TiVCrMn in No. 216 by r2SCAN -> a-axis length 5.856 Å
BaCaTe4 in No. 125 by r2SCAN -> a-axis length 7.047 Å, c lattice constant 8.547 Å
CsO3Br in No. 160, Cl dopant on a Br site, on 1 of 9 sublattice sites by HSE06 -> a-axis length 6.565 Å, c lattice constant 8.564 Å, doped-site bond distance d_avg, averaged over the 3 nearest neighbours 1.482 Å, ΔV_atom/V_atom -0.048 %
MgSc3Ni8 in Cm, Cu substituting for Ni (site 1 of 4), 1 in 24 by r2SCAN -> a-axis length 8.367 Å, cell parameter along the b axis 4.831 Å, c lattice constant 8.355 Å, doped-site bond distance d_avg, averaged over the 6 nearest neighbours 2.429 Å, ΔV_atom/V_atom 0.373 %
ScIn2Al2N5 in No. 44, B dopant on an Al site, on 1 of 10 sublattice sites by r2SCAN -> a-axis length 3.303 Å, cell parameter along the b axis 17.07 Å, c lattice constant 4.544 Å, doped-site bond distance d_avg, averaged over the 4 nearest neighbours 1.688 Å, ΔV_atom/V_atom -1.976 %
BeHgS2 in No. 115, Al dopant on a Hg site, on 1 of 8 sublattice sites by r2SCAN -> a-axis length 3.699 Å, c lattice constant 5.665 Å, doped-site bond distance d_avg, averaged over the 4 nearest neighbours 2.289 Å, ΔV_atom/V_atom -0.553 %
stibnite Sb2S3 in Pnma by HSE06+D3 -> a-axis length 11.55 Å, cell parameter along the b axis 3.811 Å, c lattice constant 11.19 Å, volumetric mass density 4.581 g/cm3, mean nearest-neighbour distance 2.485 Å, average distance between Sb and its 3 nearest neighbours 2.553 Å; vs expt.: a = 11.282, b = 3.83, c = 11.225 Å (diffraction, on the paper's own axes), density 4.56 g/cm³ (stibnite)
ZrNbB2 in C2, C substituting for B (9-fold site), 1 in 14 by r2SCAN -> a-axis length 3.404 Å, cell parameter along the b axis 9.166 Å, c lattice constant 3.167 Å, doped-site bond distance d_avg, averaged over the 2 nearest neighbours 1.790 Å, ΔV_atom/V_atom -0.809 %